Computed values

compound & symmetry & case & method & remark & result & lab value \\
\hline
ordered Ga$_{0.5}$Al$_{0.5}$N & P3m1 & - & the study of doping limits (r²SCAN+rVV10, against HSE06's band edges) & - & E$_{C}$ − E$_{F}$ at the n-type doping limit -0.48 eV; p-type pinning energy relative to the VBM 0.20 eV & - \\
CaGeN & R-3m & - & HSE06 hybrid DFT & - & theoretical minimum direct band gap 0.14 eV; theoretical electronic band gap E$_{g}$ with SOC included 0.00 eV & - \\
niobium zinc nitride (Nb$_{3}$Zn$_{3}$N) & Fd$\bar{3}$m & - & r2SCAN meta-GGA & - & atomic volume 14 Å3/atom & - \\
CaCrLaMoO$_{6}$ & Pc & (010) surface & band alignment (HSE06, as a correction to r²SCAN) & - & HSE06 CBO vs. InP 1.02 eV; hole barrier height Φ$_{h}$ from InP (HSE06) -0.88 eV; HSE06 barrier min(Φ$_{e}$, Φ$_{h}$) for injection from InP at the most stable surface -0.88 eV & - \\
Ag$_{16}$Cu$_{8}$IrO$_{32}$P$_{7}$ & P1 & - & r2SCAN meta-GGA & - & K$_{0}$ 71 GPa & - \\
cesium molybdenum oxide (Cs$_{2}$Mo$_{3}$O$_{10}$) & C2/c & - & derived from HSE06, and from the study of self-trapping (r²SCAN, with the carrier's self-interaction removed), with any spin-orbit correction & - & theoretical E$_{g}$ (incl. any SOC shift) − small electron polaron level depth 3.27 eV & - \\
titanium aluminum boride (Ti$_{2}$AlB$_{2}$) & Cmmm & - & r2SCAN meta-GGA & - & shear modulus G 159 GPa; Young's modulus E 368 GPa & - \\
TlFeSe2 & C2/m & - & r2SCAN meta-GGA & - & net magnetic moment μ 0.0 Bohr magnetons per atom & - \\
scheelite-type BaO$_{4}$W & I4$_{1}$/a & - & an estimate of Ce³⁺'s light (r²SCAN+U ΔSCF and a learned potential's force constants) & - & estimated Ce³⁺ Stokes shift 0.24 eV; estimated PL linewidth of each Ce(III) doublet component at room temperature 199 meV & - \\
O$_{4}$PPr & I4$_{1}$/amd & - & r2SCAN meta-GGA & - & atomic volume 13 Å3/atom & O4PPr (P21/c): volume 12.30 Å³/atom (diffraction) \\
Mg2VO3 & I4/mmm & ion: Na, by: interstitial, directions: 1 & HSE06 (on a learned potential's structures, which DFT didn't relax again where its forces were small, with any size correction from that potential's own relaxations, and in HSE06's lattice) & here with no correction for the supercell's size & lowest barrier to long-range interstitial Na migration with the HSE06 hybrid functional 0.484 eV & - \\
BaO$_{7}$P$_{2}$Zn & P$\bar{1}$ & - & HSE06 with spin-orbit coupling & - & theoretical electronic band gap 6.6 eV & - \\
chalcopyrite AgInTe$_{2}$ & - & - & PBEsol with ACBN0's U's & - & mean ACBN0 U_p of the most electronegative anion 2.6 eV & - \\
InGa3N4 & Cm & Pt on Ga's site & r²SCAN, against HSE06's band edges & - & donor CTL below the CB minimum 1.06 eV; E$_{A}$ − E$_{V}$ 1.86 eV; distance of the deepest charge transition level from the closer band edge 1.06 eV & - \\
copper mercury gallium selenide (CuHg$_{2}$GaSe$_{4}$) & I$\bar{4}$2m & - & HSE06 hybrid DFT & - & theoretical minimum direct band gap 0.48 eV; theoretical electronic band gap E$_{g}$ with SOC included 0.38 eV & - \\
BaInNbO$_{6}$Sr & F$\bar{4}$3m & - & r²SCAN+rVV10 & - & shear modulus G 86 GPa; Young's modulus E 220 GPa & - \\